Within vdW-DF-cx, Zr2SiAsTe2 (P-4m2) (remark: doubtful: it includes the strain energy of another functional's geometry) is found to have an enthalpy of formation of -0.89 eV/atom.
TiCrNiAl (F-43m) (+2.4% uniaxial strain along [001], other dimensions held) was studied in MACE-MPA-0 (machine-learned potential), where its lowest q = 0 optical phonon frequency ν_opt (minus sign if imaginary) equals 174.6 1/cm.
Within v2-sregTM, AuMgBi (#156) is found to have a near-Fermi-level density of states (DOS, window half-width ≈ 0.2 eV) of 0.379 states/eV per atom and a Fermi velocity averaged over the Fermi surface of 8.436 10⁵ m/s.
Within PBEsol, TaNbGa2 (#6) is found to have an atomic volume of 16.1 Å3/atom.
Within HSE06, Ge7S2Se2Te3 (C2/m) is found to have a calculated VBM–CBM gap of 0.40 eV.
Within PBEsol, LaCu2BiO2Se2 (#99) (+0.5% biaxial strain in the (100) plane) is found to have an elastic strain energy of 0.399 meV per atom and a direction-averaged in-plane stress σip (positive for tension) of 0.742 GPa.
CaZnSn (#186) (at 0.5 GPa) was studied in SevenNet-l3i5 (machine-learned potential) (remark: without LO-TO splitting), where its ω_max(Γ) equals 182 1/cm.
Within PET-MAD-S 1.6 (machine-learned potential), magnesium hexafluorostannate (MgSnF6) (#149) is found to have an atomic volume of 12.4 Å3/atom.
Within PBEsol, LaAuO2 (#166) is found to have an atomic volume of 18.9 Å3/atom.
Ag3Sb (#59) was studied in rSCAN (remark: doubtful: it includes the strain energy of another functional's geometry), where its enthalpy of formation equals 0.04 eV/atom. When it is measured, the formation enthalpy is 0.841 kJ/mol (extrapolated from 350–500 K, at 298 K, by a solid-state galvanic cell).
Within rVV10, C2HgN2Te2 (#14) is found to have a K0 of 15 GPa.
TaV3Sn4 (#38) was studied in PBEsol, where its atomic volume equals 19.6 Å3/atom.
Within MACE-MPA-0 (machine-learned potential), CdY2Ag (#123) is found to have an atomic volume of 25.4 Å3/atom.
Pt7Pd (#225) was studied in r2SCAN, where its atomic volume equals 15.2 Å3/atom.
Zn7S2Se3Te2 (#160) was studied in HSE06, where its atomic volume equals 23.8 Å3/atom.
Within B1WC, In2Ga2PSb3 (#8) (at 4.5 GPa) is found to have a calculated smallest valence-to-conduction band gap at the same k-point of 1.052 eV.
Within MACE-MPA-0 (machine-learned potential), Ru3Cu2Al5 (P4/mmm) is found to have a Hill shear modulus of 87.17 GPa, a polycrystalline Young's modulus (Hill) of 220.6 GPa, an elastic stiffness c11 of 276.3 GPa, an elastic stiffness c12 of 101.2 GPa, an elastic stiffness c13 of 106.8 GPa and an elastic stiffness c33 of 232.7 GPa.
Within HSE06, SnGe4 (Imma) is found to have an atomic volume of 25.2 Å3/atom.
Within r2SCAN, Ba2Ru (P63mc) is found to have an enthalpy of formation of 0.50 eV/atom.
Within PBEsol, YAuNiGe2 (#119) (on the lattice of YCuNiGe2) is found to have a near-Fermi-level density of states (DOS, window half-width ≈ 0.2 eV) of 0.372 states/eV per atom, a direction-averaged ωp of 5.221 eV, an intraband plasma frequency ωp (E ∥ ab) of 4.626 eV, a bare c-axis plasma frequency ωp,c of 6.244 eV, an orientation-averaged ρλ product of 12.46 10⁻¹⁶ Ω m² and a ρ0λ within the basal plane of 15.30 10⁻¹⁶ Ω m².
Ge3Si (#51) (-3% biaxial strain in the (010) plane) was studied in PET-MAD-S 1.6 (machine-learned potential), where its atomic volume equals 21.2 Å3/atom.
Within RPA@r²SCAN, chalcopyrite MgSiN2 (I-42d) is found to have an enthalpy of formation of -1.29 eV/atom.
L12 TiIr3 (-1% biaxial strain in the (001) plane) was studied in LDA, where its atomic volume equals 13.7 Å3/atom. Experiment gives unstrained TiIr3 (Pm-3m) a volume of 14.36 Å³/atom (diffraction).
Sc2Se2Te (#71) (+0.5% biaxial strain in the (100) plane) was studied in r2SCAN, where its lattice parameter along the a axis equals 3.975 Å, its cell parameter along the b axis equals 5.403 Å, its lattice constant c equals 12.73 Å, its volumetric mass density equals 4.561 g/cm3, its average nearest-neighbor distance equals 2.741 Å and its smallest first-neighbour distance of selenium equals 2.697 Å.
InSnSb2 (#166) was studied in LDA (remark: doubtful: it includes the strain energy of another functional's geometry), where its enthalpy of formation equals -0.01 eV/atom.
Within PBEsol, HgAt (#216) (remark: without LO-TO splitting) is found to have an ω_max(Γ) of 62 1/cm.
Within PBEsol, K3RbI4 (#65) is found to have a lowest q = 0 optical phonon frequency ν_opt (minus sign if imaginary) of 26.76 1/cm, a mean clamped-ion dielectric constant of 2.930 and a n_avg (long-wavelength limit, mean over directions) of 1.712.
CuPd2In (#225) (on the lattice of HfPd2In) was studied in r²SCAN+D3(BJ)-ATM, where its near-Fermi-level density of states (DOS, window half-width ≈ 0.2 eV) equals 0.422 states/eV per atom and its Fermi velocity averaged over the Fermi surface equals 8.112 10⁵ m/s.
Within r2SCAN, Ti3HfCN3 (#107) is found to have an atomic volume of 10.3 Å3/atom.
TiRh2In (#225) (on the lattice of MgRh2In) was studied in HSE06, where its calculated VBM–CBM gap equals 0.00 eV.
Within PET-MAD-S 1.6 (machine-learned potential), ZrSc2Pt3Pd3In3 (Imm2) is found to have a lowest q = 0 optical phonon frequency ν_opt (minus sign if imaginary) of -38.30 1/cm.
Within PBEsol, NiRhAl2 (#156) (on the lattice of NiCuAl2) is found to have a near-Fermi-level density of states (DOS, window half-width ≈ 0.2 eV) of 0.611 states/eV per atom, a Fermi velocity averaged over the Fermi surface of 3.951 10⁵ m/s, a direction-averaged ωp of 5.162 eV, an intraband plasma frequency ωp (E ∥ ab) of 5.779 eV, a bare c-axis plasma frequency ωp,c of 3.624 eV and an orientation-averaged ρλ product of 9.094 10⁻¹⁶ Ω m².